## trigonal ScGa$_5$N$_6$ in P3m1, #156
PET-MAD-S 1.6 (machine-learned potential) results
volume: 11.9 A^3/atom

## monoclinic Zn$_4$SnS$_6$ in Cc, #9
MACE-MPA-0 (machine-learned potential) results
VRH shear modulus G: 23.12 GPa
Hill-averaged Young's modulus: 58.13 GPa

## MnCoPdNi in Pmm2, +1% biaxial strain in the (010) plane
DFT-PBEsol results
net spin moment: 1.54 μ_B/atom

## tetragonal CoNiSi$_4$ in P4/mmm, #123, -1.5% uniaxial strain along [001]
AM05 results
volume: 12.5 A^3/atom

## orthorhombic zinc metasilicate in Ibam, #72
DFT-PBE results
volume: 14.4 A^3/atom
experiment: ZnSiO3 (C2/c): volume = 11.05 Å³/atom (diffraction)

## Ge3C in P-4m2
DFT-r2SCAN results
remark: doubtful: it includes the strain energy of another functional's geometry
ΔE$_f$: 0.53 eV atom⁻¹

## rhombohedral AgAl in R$\bar{3}$m, #166
PBEsol+D3 results
DOS near E$_F$ (about ±0.2 eV): 0.348 states/eV per atom
average Fermi velocity: 9.118 10⁵ m/s

## tetragonal PbRu$_2$SnO$_6$ in P4/mmm, #123, at 8 GPa
SCAN results
DOS near E$_F$ (about ±0.2 eV): 0.900 states/eV per atom

## trigonal InGa$_3$Se$_3$S in P3m1, #156, +2.25% biaxial strain in the (0001) plane, other dimensions held
PET-OMAD-S+D3(BJ) (machine-learned potential) results
total energy per atom referenced to zero strain: 8.338 meV atom⁻¹
mean in-plane normal stress in the tension-positive convention: 2.444 GPa

## trigonal Zn$_2$SSe in P3m1, #156, +2% biaxial strain in the (0001) plane, other dimensions held
DFT (LDA) results
softest optical mode frequency at q = 0 (negative if unstable): 60.21 cm⁻¹

## hexagonal MgCo$_6$Ge$_6$ in P6/mmm, #191, +1% biaxial strain in the (10-10) plane
SevenNet-l3i5 (machine-learned potential) results
total energy per atom referenced to zero strain: 2.426 meV atom⁻¹
mean in-plane normal stress in the tension-positive convention: 2.881 GPa

## tetragonal Ni$_2$CuAl$_3$ in P4mm, #99
MACE-MPA-0 (machine-learned potential) results
remark: without LO-TO splitting
top zone-centre optical mode: 377 cm⁻¹

## C15 LaPt$_2$
DFT-PBEsol results
ΔE$_f$: -1.06 eV atom⁻¹

## cubic K$_2$TlVF$_6$ in Fm$\bar{3}$m, #225
DFT-PBE results
calculated density: 3.874 g/cm³
avg. NN distance r$_{NN}$: 2.282 Å
unit-cell parameter a: 9.155 Å
average distance from the V site to its 6 nearest neighbors: 1.957 Å

## tetragonal Cs$_2$AuPI$_6$ in P4/mmm, #123
DFT-PBEsol results
volume: 36.5 A^3/atom

## In3Ga2P4As in R3m
DFT-PBE results
harmonic average of the effective mass of holes over crystal directions: 0.085 mₑ

## rhombohedral Cd$_2$SSe in R3m, #160, +1.5% biaxial strain in the (0001) plane
DFT-PBEsol results
harmonic average of the effective mass of holes over crystal directions: 0.191 mₑ
total energy per atom referenced to zero strain: 2.997 meV atom⁻¹
mean in-plane normal stress in the tension-positive convention: 1.357 GPa

## rhombohedral Sn$_3$Si$_5$ in R3m, #160
PET-OMAD-S (machine-learned potential) results
bulk modulus K: 63 GPa

## BaSrHf2O6 in Imm2, on the lattice of BaSrTi2O6
DFT-HSE06 results
theoretical band gap: 5.81 eV

## monoclinic Ge$_3$Hf$_3$N$_8$ in Pm, #6
DFT-r2SCAN results
m$_e$*: 0.30 mₑ

## monoclinic MoSn$_2$Se$_6$ in C2/m, #12
DFT (LDA) results
remark: doubtful: it includes the strain energy of another functional's geometry
ΔE$_f$: -0.30 eV atom⁻¹

## orthorhombic barium orthoplumbate in Pbam, #55
DFT (LDA) results
theoretical lowest direct bandgap: 1.479 eV

## NbMoN2 in P-3m1, +1.6% biaxial strain in the (0001) plane
DFT (LDA) results
theoretical band gap: 0.00 eV

## InGaPAs in Pmm2, +1.5% biaxial strain in the (001) plane
MACE-MPA-0+D3(BJ) (machine-learned potential) results
volume: 24.6 A^3/atom

## rhombohedral Cd$_5$ZnS$_6$ in R3, #146, -2% biaxial strain in the (0001) plane
PBE+D3(BJ) results
harmonic average of the effective mass of holes over crystal directions: 0.362 mₑ

## tetragonal Pb$_2$AlTaO$_6$ in P4/mmm, #123
DFT-PBEsol results
remark: doubtful
m$_e$*: 0.41 mₑ

## orthorhombic GeSi$_3$O$_8$ in Immm, #71, +0.75% biaxial strain in the (001) plane
MACE-MPA-0 (machine-learned potential) results
volume: 8.6 A^3/atom

## tetragonal WSiC$_2$ in P$\bar{4}$m2, #115
PET-MAD-S 1.6 (machine-learned potential) results
ΔE$_f$: 0.36 eV atom⁻¹

## CdZn3SeTe3 in Pmm2
DFT-HSE06 results
theoretical band gap: 1.95 eV

## ilmenite-type magnesium metagermanate
DFT-r2SCAN results
theoretical lowest direct bandgap: 5.100 eV
experiment: MgGeO3 (Pbca): optical gap = 5.68 eV (polycrystal, 295 K, diffuse reflectance)

## monoclinic Pd$_4$GeSi$_3$ in Pm, #6
DFT-PBE results
average distance from the Pd site to its 10 nearest neighbors: 2.710 Å

## cubic CoRuAl in F$\bar{4}$3m, #216
SevenNet-0 (machine-learned potential) results
softest optical mode frequency at q = 0 (negative if unstable): 65.57 cm⁻¹